{"compound": "melilite-type Na2ZnV2O7", "method": "r2SCAN meta-GGA", "volume [Å3/atom]": 14.3}
{"compound": "rhombohedral Ba3Dy4O9", "space_group": "R32, rhombohedral", "expt.": "Ba3Dy4O9 (R3): volume 17.13 Å³/atom (diffraction)", "method": "r2SCAN meta-GGA", "volume [Å3/atom]": 17.0}